How well do first-principles methods describe Ba3ZrRu2O9 (P63/mmc)?

Volume. Experiment gives 13.76 Å³/atom (diffraction). Calculations give 13.9 Å³/atom with r²SCAN, 13.63 Å³/atom with PET-OMAD-S (machine-learned potential) and 13.64 Å³/atom with PBEsol.

Lattice constant c. In the lab it is 14.251 Å (diffraction). Calculations give 14.29 Å with r²SCAN, 14.4 Å with PBE and 14.24 Å with PBEsol.

Lattice constant a. In the lab it is 5.783 Å (diffraction). Calculations give 5.759 Å with PBEsol, 5.838 Å with PBE and 5.798 Å with r²SCAN.